{"compound": "Si3Sb4", "space_group": "#176", "method": "r2SCAN", "volume [A^3/atom]": 32.4}
{"compound": "SnPb2Mg2S5", "space_group": "#160", "system": "under uniaxial strain of +2.4% in the [0001] direction", "method": "HSE06", "volume [A^3/atom]": 22.7}
{"compound": "Cu3BaO4", "space_group": "#65", "method": "MACE-MPA-0 (machine-learned potential)", "volume [A^3/atom]": 15.6, "expt.": "volume 14.80 Å³/atom (diffraction)"}
{"compound": "TaNbCu3Al3", "space_group": "P4mm", "method": "PBEsol", "volume [A^3/atom]": 14.5}
{"compound": "ordered In0.5Ga0.5S0.5Te0.5", "space_group": "#164", "system": "-1% isotropic strain within the (0001) plane", "method": "r²SCAN+D3(BJ)", "volume [A^3/atom]": 27.7}
{"compound": "AlGaPbS4", "space_group": "#125", "method": "r2SCAN", "volume [A^3/atom]": 23.5}
{"compound": "NaScS2", "space_group": "#166", "method": "optB86b-vdW", "volume [A^3/atom]": 24.6}
{"compound": "In4GeS3", "space_group": "#139", "system": "under uniaxial strain of +2% in the [100] direction", "method": "r2SCAN", "volume [A^3/atom]": 22.3}
{"compound": "AlHg2AgTe4", "space_group": "#121", "system": "P = 6 GPa", "method": "OFR2", "volume [A^3/atom]": 29.1}
{"compound": "Zn2CdBeS4", "space_group": "#160", "system": "+3% isotropic strain within the (0001) plane", "method": "PBEsol", "volume [A^3/atom]": 20.0}
{"compound": "TiIrPt2", "space_group": "P4/mmm", "method": "PET-OMat-S (machine-learned potential)", "volume [A^3/atom]": 15.0}
{"compound": "NiMg2", "space_group": "#12", "method": "r²SCAN+rVV10", "volume [A^3/atom]": 16.3, "expt.": "NiMg2 (P6222): volume 17.25 Å³/atom (diffraction)"}
{"compound": "Au5Ta", "space_group": "#12", "system": "-1.5% isotropic strain within the (001) plane", "method": "EAM (force field)", "remark": "doubtful: it relaxed to a cell whose proportions differ from the given one's by over 8%", "volume [A^3/atom]": 17.3}
{"compound": "Al2AgS3I", "space_group": "#8", "method": "PBEsol", "volume [A^3/atom]": 23.7}
{"compound": "ordered BaGa0.5Al0.5", "space_group": "#160", "system": "+1.5% isotropic strain within the (0001) plane", "method": "PBEsol", "volume [A^3/atom]": 39.4}
{"compound": "VNbSc2Si2", "space_group": "#115", "method": "HSE03", "remark": "doubtful", "volume [A^3/atom]": 17.6}